Computed values

CsSnTeS₂ (P1) by r2SCAN (remark: doubtful) -> orientationally averaged effective hole mass (harmonic average) 2.424 m0
VCo₃Al₂ (P4/mmm) by r2SCAN -> net spin moment 0.38 Bohr magnetons per atom
SbTeSe (P1̄) by optB86b-vdW -> volume 29.9 Å3/atom
Zn₃Y (Pm3̄m) by WC -> volume 18.1 Å3/atom [experiment: Zn3Y (Pnma): volume 18.62 Å³/atom (diffraction)]
BaIr₂Sb₂ (I4/mmm) by PBEsol -> in-plane ρλ product 19.65 10⁻¹⁶ Ω m², ρ0 × λ (∥ c) 14.18 10⁻¹⁶ Ω m², Voigt-Reuss-Hill Poisson ratio ν_VRH 0.291, polycrystalline longitudinal sound velocity 3.453 km s⁻¹, transverse sound velocity vt of the polycrystalline aggregate 1.873 km s⁻¹, θD from elastic constants 215.3 K
rhombohedral ZnIn2S4 (R3m) by SevenNet-l3i5+D3(BJ) (machine-learned potential) -> volume 22.9 Å3/atom [experiment: volume 22.65 Å³/atom (diffraction)]
Ga₄TeS₃ (P3m1), -0.75% (0001) biaxial strain by PET-MAD-S 1.6+D3(BJ) (machine-learned potential) (remark: without LO-TO splitting) -> highest optical phonon frequency at Γ 349 1/cm
ZnTiO3 (Cmc21) by PBEsol -> lowest optical-branch frequency at the BZ center (negative for an imaginary mode) 47.72 1/cm, direction-averaged optical dielectric constant 6.087, polarization-averaged long-wavelength refractive index 2.467
KInS₂ (I4̄m2) by r2SCAN -> orientationally averaged effective hole mass (harmonic average) 1.216 m0
Mg6CdZnSe8 (P4/mmm) by r2SCAN -> formation energy from the elements -1.23 eV atom⁻¹
AgSnGaF₆ (P312), -2% (112̄0) biaxial strain by r2SCAN -> lowest optical-branch frequency at the BZ center (negative for an imaginary mode) -53.69 1/cm, direction-averaged optical dielectric constant 2.903, polarization-averaged long-wavelength refractive index 1.704
RbLi₂InBr₅Cl (P1) by PBEsol -> direction-averaged optical dielectric constant 3.038, polarization-averaged long-wavelength refractive index 1.743
YScCu (I4mm) by SevenNet-l3i5 (machine-learned potential) -> bulk elastic modulus 53 GPa
Ca₂Ag₂SeTeF₂ (P4mm) by PBEsol (remark: doubtful) -> orientationally averaged effective hole mass (harmonic average) 0.706 m0
CaMgSe₂ (C2/m) by PBEsol -> orientationally averaged effective hole mass (harmonic average) 0.389 m0, shear modulus (VRH average) 12.47 GPa, isotropic Young's modulus in the Voigt–Reuss–Hill (VRH) scheme 34.21 GPa, frequency of the highest optical mode at Γ in the computed cell 281.4 1/cm, Voigt-Reuss-Hill Poisson ratio ν_VRH 0.371, polycrystalline longitudinal sound velocity 4.261 km s⁻¹
Zr₄CoPd (P4/mmm), same cell size and shape as Ti₄CoPd by PBEsol -> mean density of states in a window of roughly ±0.2 eV centred on EF 0.782 states/eV per atom